HfMnBr₆ [P3̄1c] / r2SCAN+U+rVV10 / rms displacement at 298 K (Mn, c) 0.166 Å / rms displacement at 298 K (Mn, perpendicular to c) 0.141 Å / rms displacement at 298 K (Hf, c) 0.139 Å / rms displacement at 298 K (Hf, perpendicular to c) 0.126 Å / rms displacement at 298 K (Br, c) 0.150 Å / rms displacement at 298 K (Br, perpendicular to c) 0.149 Å
Ca3Al3SbSi2O14 [P321] / r2SCAN / mean phonon frequency (Ca) 191 cm-1 / mean phonon frequency (Al) 464 cm-1 / mean phonon frequency (Sb) 249 cm-1 / mean phonon frequency (Si) 595 cm-1 / mean phonon frequency (O) 492 cm-1
As2Se3 [R-3m] / r2SCAN+rVV10 (remark: has imaginary modes) / most imaginary phonon frequency -56 cm-1 / highest phonon frequency 256 cm-1
stannite CuZn2GaSe4 [I-42m] / r2SCAN+SOC (remark: The undoped crystal's own electrons and holes change the coefficient by 10 μV/K or more up to 10¹⁸ per cm³ at 900 K, and the second set's often at heavier doping and lower temperature too. Those values hang on the gap, and on giving electrons and holes the same relaxation time. r2SCAN usually makes a gap too narrow. HSE06 gives these bands a gap of 1.73 eV) / undoped carriers of each sign (600 K) 1.1e+15 per cm³ / undoped carriers of each sign (900 K) 6.2e+16 per cm³
Zn2GeSiAs4 [I-42m] / HSE06+SOC / undoped conductivity over relaxation time (a, 300 K) 0.0011 ×10¹⁸ per Ω m s / undoped conductivity over relaxation time (a, 600 K) 0.12 ×10¹⁸ per Ω m s / undoped conductivity over relaxation time (a, 900 K) 0.78 ×10¹⁸ per Ω m s / undoped conductivity over relaxation time (c, 300 K) 0.00076 ×10¹⁸ per Ω m s / undoped conductivity over relaxation time (c, 600 K) 0.083 ×10¹⁸ per Ω m s / undoped conductivity over relaxation time (c, 900 K) 0.54 ×10¹⁸ per Ω m s
BiSbTe [Pnma] / HSE06+SOC / undoped Seebeck coefficient (300 K) -17 μV/K / undoped Seebeck coefficient (600 K) -20 μV/K / undoped Seebeck coefficient (900 K) -36 μV/K
InTe [R3m], at 300 K / r2SCAN+rVV10 / frequency below which heat is carried in 100 nm grains (50%) 38 cm-1 / frequency below which heat is carried in 100 nm grains (90%) 65 cm-1
Ba₂NH [R3̄m] / r2SCAN / rms displacement at 298 K (Ba, c) 0.112 Å / rms displacement at 298 K (Ba, perpendicular to c) 0.119 Å / rms displacement at 298 K (N, c) 0.152 Å / rms displacement at 298 K (N, perpendicular to c) 0.134 Å / rms displacement at 298 K (H, c) 0.185 Å / rms displacement at 298 K (H, perpendicular to c) 0.207 Å
PtMgLa₂O₆ [R3̄], temp. 300 K / r2SCAN / cubic forces at classical thermal displacements percent of harmonic 15 / four phonon percent of heat carrying phonons scattering 33 / tunnelling percent of conductivity 25
CuNa₂As [Cmcm], hole carriers / HSE06+SOC / Seebeck coefficient at 900 K (doping 1e+18 per cm³) 655 μV/K / Seebeck coefficient at 900 K (doping 1e+19 per cm³) 461 μV/K / Seebeck coefficient at 900 K (doping 1e+20 per cm³) 277 μV/K / Seebeck coefficient at 900 K (doping 1e+21 per cm³) 134 μV/K
barylite-1O (Be₂BaSi₂O₇) / r2SCAN / mean phonon frequency (Ba) 88 cm-1 / mean phonon frequency (Be) 672 cm-1 / mean phonon frequency (Si) 600 cm-1 / mean phonon frequency (O) 525 cm-1
CrCaP₂O₇ [P1̄] / r2SCAN+U and HSE06 / strongest infrared line 1122 cm-1 / strongest infrared line's intensity 1282 km/mol / total infrared intensity 7779 km/mol / highest polar longitudinal frequency 1244 cm-1
Al₂YN₃ [Cmc2₁], hole carriers / HSE06+SOC / Seebeck coefficient at 900 K (doping 1e+18 per cm³) 759 μV/K / Seebeck coefficient at 900 K (doping 1e+19 per cm³) 561 μV/K / Seebeck coefficient at 900 K (doping 1e+20 per cm³) 366 μV/K / Seebeck coefficient at 900 K (doping 1e+21 per cm³) 193 μV/K
ScSeS [P2₁] / r2SCAN (remark: has imaginary modes) / most imaginary phonon frequency -260 cm-1
AlZn₂CuSe₄ [I4̄2m], temp. 300 K / r2SCAN / lattice thermal conductivity 8.4 W/(m K) / isotopically pure lattice thermal conductivity 8.5 W/(m K) / lattice thermal conductivity in 100 nm grains 3.7 W/(m K) / lattice thermal diffusivity 4.8 mm²/s / isochoric heat capacity 1.74 MJ/(m³ K) / heat capacity weighted anharmonic linewidth percent of frequency 1.4
ScInSe2 [R-3m], electrons / r2SCAN+SOC (remark: The undoped crystal's own electrons and holes change the coefficient by 10 μV/K or more up to 10¹⁸ per cm³ at 300 K, up to 10²⁰ at 600 K and up to 10²⁰ at 900 K, and the second set's often at heavier doping and lower temperature too. Those values, of which some even have their sign reversed, hang on the gap, and on giving electrons and holes the same relaxation time. r2SCAN usually makes a gap too narrow. HSE06 gives these bands a gap of 0.44 eV) / Seebeck coefficient at 300 K (doping 1e+18 per cm³) -472 μV/K / Seebeck coefficient at 300 K (doping 1e+19 per cm³) -420 μV/K / Seebeck coefficient at 300 K (doping 1e+20 per cm³) -234 μV/K / Seebeck coefficient at 300 K (doping 1e+21 per cm³) -95 μV/K
Ti₃GeO₈ [C222], temp. 300 K / r2SCAN / cubic forces at classical thermal displacements percent of harmonic 14 / four phonon percent of heat carrying phonons scattering 6 / tunnelling percent of conductivity 7
CdSbP [C2] / r2SCAN+SOC (remark: The undoped crystal's own electrons and holes change the coefficient by 10 μV/K or more up to 10¹⁸ per cm³ at 600 K and up to 10¹⁹ at 900 K, and the second set's often at heavier doping and lower temperature too. Those values hang on the gap, and on giving electrons and holes the same relaxation time. r2SCAN usually makes a gap too narrow. HSE06 gives these bands a gap of 0.69 eV) / undoped conductivity over relaxation time (300 K) 0.00022 ×10¹⁸ per Ω m s / undoped conductivity over relaxation time (600 K) 0.065 ×10¹⁸ per Ω m s / undoped conductivity over relaxation time (900 K) 0.58 ×10¹⁸ per Ω m s
WTaCa₂O₆ [P2₁/c], temp. 300 K / r2SCAN+U / lattice thermal conductivity (a) 6.1 W/(m K) / lattice thermal conductivity (b) 6.0 W/(m K) / lattice thermal conductivity (c) 5.9 W/(m K)
Ag₆TeO₆ [R3̄] / r2SCAN / highest phonon frequency 638 cm-1 / mean phonon frequency 251 cm-1 / Debye temperature of the mean phonon frequency 481 K / widest phonon gap 37 cm-1 / zero point energy 46.7 meV/atom / isochoric specific heat at 298 K 0.316 J/(g K)
Ba₂PdP₂O₈ [C2/m] / r2SCAN / energy above hull 6 meV/atom / cohesive energy 5.54 eV/atom / density 4.46 g/cm³
In2GeS [I-42d], holes / r2SCAN+SOC (remark: The undoped crystal's own electrons and holes change the coefficient by 10 μV/K or more up to 10¹⁹ per cm³ at 600 K and up to 10²⁰ at 900 K, and the second set's often at heavier doping and lower temperature too. Those values, of which some even have their sign reversed, hang on the gap, and on giving electrons and holes the same relaxation time. r2SCAN usually makes a gap too narrow. HSE06 gives these bands a gap of 0.70 eV) / Seebeck coefficient at 900 K (doping 1e+18 per cm³) -142 μV/K / Seebeck coefficient at 900 K (doping 1e+19 per cm³) 110 μV/K / Seebeck coefficient at 900 K (doping 1e+20 per cm³) 376 μV/K / Seebeck coefficient at 900 K (doping 1e+21 per cm³) 195 μV/K
SnCr₃Cu₂S₈ [R3̄m] / r2SCAN / net magnetic moment 0.0 μB per atom
EuIrAgH6 [F-43m] / r2SCAN (remark: without LO-TO splitting) / highest zone-center phonon frequency 2018 cm⁻¹
Cs₂Al₂O₉As₂ [P1̄], temp. 300 K / r2SCAN / frequency below which heat is carried in 100 nm grains (50%) 52 cm-1 / frequency below which heat is carried in 100 nm grains (90%) 391 cm-1
As₂TeSe₂ [R3m] / r2SCAN+SOC (remark: The undoped crystal's own electrons and holes change the coefficient by 10 μV/K or more up to 10¹⁸ per cm³ at 600 K and up to 10¹⁹ at 900 K, and the second set's often at heavier doping and lower temperature too. Those values, of which some even have their sign reversed, hang on the gap, and on giving electrons and holes the same relaxation time. r2SCAN usually makes a gap too narrow. HSE06 gives these bands a gap of 0.69 eV) / undoped Seebeck coefficient with scattering by density of states (300 K) -770 μV/K / undoped Seebeck coefficient with scattering by density of states (600 K) -381 μV/K / undoped Seebeck coefficient with scattering by density of states (900 K) -253 μV/K
MnMgSe₂ [P4̄m2] / r2SCAN+rVV10 / formation energy -1.2 eV per atom
Pt₂PdCa₂ [Immm] / r2SCAN / superconducting temperature at other mu star (0.10) 0.00 K / superconducting temperature at other mu star (0.16) 0.00 K
LaPd6Si4 [P-6m2] / r2SCAN / resistivity rise at 300 K 0.37 % per K / resistivity at 77 K 4.9 μΩ cm / resistivity of 8nm wire along best of three axes at 300 K 30 μΩ cm / current weighted mean free path at 300 K 6.8 nm / Drude lifetime at 300 K 12 fs / electronic thermal conductivity by Wiedemann Franz at 300 K 23 W/(m K)
clinoenstatite (MgSiO₃) [P2₁/c] / HSE06 / electronic permittivity 2.69 / refractive index 1.64 / birefringence 0.010 / reflectance below the gap 0.059 / electronic polarisability 4.46 Å³ per formula unit [measured: refractive index 1.654 (clinoenstatite, at 589 nm), size of the birefringence 0.009 (clinoenstatite, single crystal, at 589 nm); MgSiO3 (Pbca): electronic permittivity 2.69 (along b, 60 K, polarised infrared reflectance)]
ZnSr₂As₂ [Cmc2₁] / HSE06+SOC / undoped Seebeck coefficient (600 K) -466 μV/K / undoped Seebeck coefficient (900 K) -312 μV/K
Tm2Ti2O7 [Fd-3m] / r2SCAN / nearest neighbours (Ti–O) 1.95 Å / nearest neighbours (Tm–O) 2.16 Å